{"compound": "Zn₃Pt₂Pd₂Sc₂", "space_group": "Cm", "method": "PET-OMat-S (machine-learned potential)", "polycrystalline shear wave velocity [km s⁻¹]": 1.989, "Debye temperature from elastic wave velocities [K]": 264.6}
{"compound": "PtIr₇", "space_group": "Fm3̄m", "system": "neutral Ir vacancy (V_Ir) (next to 10 Ir and 2 Pt), 32-atom supercell", "method": "PBEsol", "DOS within ~0.4 eV of EF [states/eV per atom]": 1.061}
{"compound": "calcium hexafluorotitanate (001)", "space_group": "Fm3̄m", "system": "t_film = 12.3 Å", "method": "SOGGA", "VBM depth below vacuum [eV]": 9.1}
{"compound": "CuH₃NCl", "space_group": "I2₁3", "system": "neutral N vacancy (V_N), 48-atom supercell", "method": "HSE06", "calculated widest DOS gap near the Fermi level EF [eV]": 2.347, "calculated electronic gap between occupied and empty levels [eV]": 0.578, "total spin magnetic moment of the cell [μ_B]": 1, "largest local spin magnetic moment μ_spin [μ_B]": 0.171}
{"compound": "Ga₂In₂P₃As", "space_group": "P1", "system": "Al on the Ga site (Al_Ga) (site 3 of 4), 1 in every 8 substituted", "method": "PBEsol", "calculated widest DOS gap near the Fermi level EF [eV]": 0.448, "calculated electronic gap between occupied and empty levels [eV]": 0.448}
{"compound": "ZnCd₄SeTe₄", "space_group": "I4̄m2", "system": "Ga on the Cd site (Ga_Cd) (next to 4 Te), 1 in every 20 substituted", "method": "LDA", "remark": "doubtful: it includes the strain energy of another functional's geometry", "energy of substitution [eV]": 0.8}
{"compound": "Al₃Au₂NiZrSc₂", "system": "thin (010)-oriented layer, approximately 12 Å in thickness, {10-10}-oriented with respect to the parent hexagonal axes", "method": "PBEsol", "workfunction [eV]": 3.8}
{"compound": "InNi₂Mg", "space_group": "P4/mmm", "method": "r2SCAN+rVV10", "DOS within ~0.4 eV of EF [states/eV per atom]": 0.539}
{"compound": "Pd₂Mo", "space_group": "Immm", "method": "r2SCAN", "calculated Eg [eV]": 0.0}
{"compound": "Hg₄CdSe₂Te₃ (100)", "space_group": "I4̄m2", "system": "t_film = 6.8 Å", "method": "PBEsol", "surface formation energy [J/m²]": 0.2}
{"compound": "PtVSe₃Te", "space_group": "Pm", "system": "2D sheet, 2-layer-thick film", "method": "LDA", "remark": "doubtful", "workfunction [eV]": 5.1}
{"compound": "TiTa₂O₆ (001)", "space_group": "P4₂/mnm", "system": "t_film = 4.4 Å", "method": "r2SCAN+rVV10", "CBM depth below vacuum [eV]": 3.3}
{"compound": "1T-silicon ditelluride", "system": "Al on the Si site (Al_Si), 11.1% Al substitution", "method": "rVV10", "remark": "doubtful", "DOS within ~0.4 eV of EF [states/eV per atom]": 0.492}
{"compound": "LaLu₃O₄Bi₄S₈", "space_group": "I4mm", "method": "rev-vdW-DF2", "volume [Å^3/atom]": 21}
{"compound": "GaNbZr (100)", "space_group": "P4/nmm", "system": "t_film = 5.7 Å", "method": "HSE06", "calculated Eg [eV]": 0.0}
{"compound": "Ni₃W₂MoP₃", "space_group": "Amm2", "method": "PBEsol", "E_f [eV per atom]": -0.5}
{"compound": "CuYS₂", "space_group": "Pnma", "method": "HSE06", "volume [Å^3/atom]": 21, "experiment": "volume 21.06 Å³/atom (diffraction)"}
{"compound": "Al₄Ga₄Mg₅ (110)", "space_group": "I4/m", "system": "t_film = 7.7 Å", "method": "r2SCAN", "remark": "doubtful", "DOS within ~0.2 eV of EF [states/eV per atom]": 0.333}
{"compound": "Au₂RbPSe₄ (010)", "space_group": "I222", "system": "t_film = 8.0 Å", "method": "HSE06", "surface formation energy [J/m²]": 0.1}
{"compound": "MoSi2-type AlAu₂", "space_group": "I4/mmm", "system": "Hg on the Al site (Hg_Al), 1 in every 9 substituted", "method": "HSE06", "DOS within ~0.4 eV of EF [states/eV per atom]": 0.212}
{"compound": "lithium peroxide", "space_group": "P4₂/mnm", "system": "Na on the Li site (Na_Li), 1 in every 16 substituted", "method": "LDA", "remark": "doubtful: it includes the strain energy of another functional's geometry", "energy of substitution [eV]": 1.2}
{"compound": "Pb₂AcNaS₄ (100)", "space_group": "I4/mmm", "system": "t_film = 11.8 Å", "method": "PBEsol", "VBM depth below vacuum [eV]": 4.4}
{"compound": "TiHfGe", "space_group": "P31m", "system": "Ta on the Hf site (Ta_Hf), 1 in every 9 substituted", "method": "PBEsol", "DOS within ~0.4 eV of EF [states/eV per atom]": 0.567}
{"compound": "Al₄Ga₂N₃As₃", "space_group": "P3m1", "method": "HSE12s", "DOS within ~0.4 eV of EF [states/eV per atom]": 0.047}